Calculated properties

Formula; Symmetry; System; Method; Average volume per atom [Å³/atom]; measured
ordered Mg0.875Cd0.125O; Pmmm, No. 47; -; PET-MAD-S 1.6 (machine-learned potential); 9.8; -
InGa2AlSb2As2; Cm; -3% uniaxial strain along [001]; DFT-HSE06; 26.8; -
Br4Cl2HfK2; C2/m, No. 12; -; DFT-PBEsol; 30.7; -
CaO8SZr2; Cmmm, No. 65; -; MS-B86bl; 11.7; -
NSc2; P6_3mc, No. 186; (11-20)-plane biaxial strain: +2.4%; PET-MAD-S 1.6 (machine-learned potential); 16.5; -
Pd2CuIn; P4/mmm; -; MACE-MPA-0 (machine-learned potential); 15.8; -
NO2; Im-3, No. 204; external pressure of 1 GPa; HSE06+D3; 12.3; NO2 (Im-3) at ambient pressure: volume = 12.94 Å³/atom (100 K, diffraction)
HfCo2Ga; Fm-3m; -2% uniaxial strain along [111]; DFT-r2SCAN; 13.3; -
AgPdY2; P4/mmm, No. 123; -; DFT (LDA); 21.1; -
Hf4S6Se4Ti; P3m1, No. 156; -; r²SCAN+D3(BJ); 22.9; -
F6RaRb; Pm-3, No. 200; uniaxial strain ε = +2% along [001]; vdW-DF-cx; 17.7; -
half-Heusler BiCoZr; -; uniaxial strain ε = +2% along [110]; DFT (LDA); 19.0; -
AsNiSc2; Amm2, No. 38; (001)-plane biaxial strain: -3%; DFT-PBEsol; 16.5; -
B2 PdCu; Pm-3m; -; MS-B86bl; 13.1; volume = 13.34 Å³/atom (diffraction)
NbS; P-6m2, No. 187; -; rev-vdW-DF2; 15.7; volume = 15.55 Å³/atom (diffraction)
CaLiSb; I4/mmm, No. 139; -; DFT-r2SCAN; 26.4; -
AgHf2Pd; Fm-3m, No. 225; -; BEEF-vdW; 19.3; -
Sc2Ru3Sn; Cmmm; -; DFT-r2SCAN; 16.3; -
Cd3Hg3SSe2Te3; Cm, No. 8; -; PET-OMAD-S (machine-learned potential); 30.7; -
LaO4Sb; I4_1/a, No. 88; -; SevenNet-l3i5+D3(BJ) (machine-learned potential); 14.3; -
Hf2In3Mg6Zr; C2/m, No. 12; external pressure of 2 GPa; DFT-HSE06; 20.7; -
PdSi2Ta2; Immm, No. 71; -; DFT-r2SCAN; 15.0; -
CaY4; I4/m, No. 87; -; PET-OMAD-S (machine-learned potential); 32.2; -
ZnGa2Se2Te2; P1; -; DFT (LDA); 26.0; -